Q: What does r2SCAN meta-GGA give for SrFe4Si2P2 [I4/mmm]?
A: The average volume per atom is 13.7 Å^3/atom.

Q: What does r2SCAN meta-GGA give for NaPb3PmO5 [P-6]?
A: The average volume per atom is 20.9 Å^3/atom.

Task: estimate the r2SCAN meta-GGA result for Al2B [C2/m].
Answer: average volume per atom 12.7 Å^3/atom

Q: What does r2SCAN+rVV10 give for Ni4AgZn4Al [P4/m]?
A: The average volume per atom is 12.2 Å^3/atom.

Task: estimate the r2SCAN meta-GGA result for Ba3SiO [Pnma].
Answer: average volume per atom 30.9 Å^3/atom

Q: What does r2SCAN+rVV10 give for Sn2TaO6 [C2]?
A: The average volume per atom is 12.5 Å^3/atom.

Task: estimate the r2SCAN meta-GGA result for Sr3Nb2As4 [Pnma].
Answer: average volume per atom 27.7 Å^3/atom

Q: What does r2SCAN meta-GGA give for Al2TaO5 [P-1]?
A: The average volume per atom is 11.3 Å^3/atom.

Q: What does r2SCAN meta-GGA give for CaMg5Bi3 [P-3m1]?
A: The average volume per atom is 28.4 Å^3/atom.

Q: What does r2SCAN meta-GGA give for Ta2MoN5 [P2_1/c] (no spin)?
A: The average volume per atom is 12.6 Å^3/atom.

Q: What does r2SCAN meta-GGA give for Ba3Sn3Bi4 [P2/m]?
A: The average volume per atom is 38.5 Å^3/atom.

Q: What does r2SCAN meta-GGA give for AgScIr2O6 [C2/m]?
A: The average volume per atom is 11.8 Å^3/atom.

Task: estimate the r2SCAN meta-GGA result for Fe2Co [P-3m1].
Answer: average volume per atom 11.4 Å^3/atom

Q: What does r2SCAN meta-GGA give for VZnC [P4/nmm]?
A: The average volume per atom is 10.9 Å^3/atom.

Q: What does r2SCAN meta-GGA give for Sr2LaSi [C2/c]?
A: The average volume per atom is 39.9 Å^3/atom.

In experiments on VO2 (P21/c), the volume is 9.84 Å³/atom (diffraction).
Task: estimate the r2SCAN+U result for vanadium dioxide(M1).
Answer: average volume per atom 9.9 Å^3/atom

Task: estimate the r2SCAN+rVV10 result for Ag2HfGeO5 [P21/c].
Answer: average volume per atom 13.1 Å^3/atom

Task: estimate the r2SCAN+rVV10 result for ordered Bi2Te0.5S2.5 [P2_1/m].
Answer: average volume per atom 26.7 Å^3/atom

Task: estimate the r2SCAN meta-GGA result for ordered Sn0.25Ge0.5Si0.25 [Pca2_1].
Answer: average volume per atom 24.6 Å^3/atom

Q: What does r2SCAN meta-GGA give for CuInO [P-3]?
A: The average volume per atom is 14.1 Å^3/atom.

Q: What does HSE06+D3 give for Ti8OsCu2Te [P2/c]?
A: The average volume per atom is 15.1 Å^3/atom.

Task: estimate the r2SCAN+U result for ZnMnF4 [I4_1md].
Answer: average volume per atom 12.3 Å^3/atom

Q: What does r2SCAN meta-GGA give for AlHfVO6 [Pc]?
A: The average volume per atom is 9.9 Å^3/atom.

Q: What does r2SCAN+U give for Ni3PtO5 [C2/m]?
A: The average volume per atom is 10.4 Å^3/atom.

Q: What does r2SCAN meta-GGA give for MnAlSi2 [Cmcm]?
A: The average volume per atom is 12.7 Å^3/atom.

Task: estimate the r2SCAN meta-GGA result for Cu5Si3 [I4/mcm].
Answer: average volume per atom 12.8 Å^3/atom

Q: What does r2SCAN+rVV10 give for NaScGeS4 [Pnma]?
A: The average volume per atom is 21.9 Å^3/atom.

Task: estimate the r2SCAN+U result for Ca3Fe4V6O24 [P-1].
Answer: average volume per atom 13.4 Å^3/atom

Task: estimate the r2SCAN meta-GGA result for Ga5C4 [P-1].
Answer: average volume per atom 23.6 Å^3/atom

Q: What does r2SCAN+rVV10 give for Ag2InSbO6 [Pnma]?
A: The average volume per atom is 13.0 Å^3/atom.

Q: What does r2SCAN meta-GGA give for Y2TiFe6Os3B6 [R-3m]?
A: The average volume per atom is 11.8 Å^3/atom.

Q: What does r2SCAN meta-GGA give for GeIr2O6 [P-42_1m]?
A: The average volume per atom is 10.2 Å^3/atom.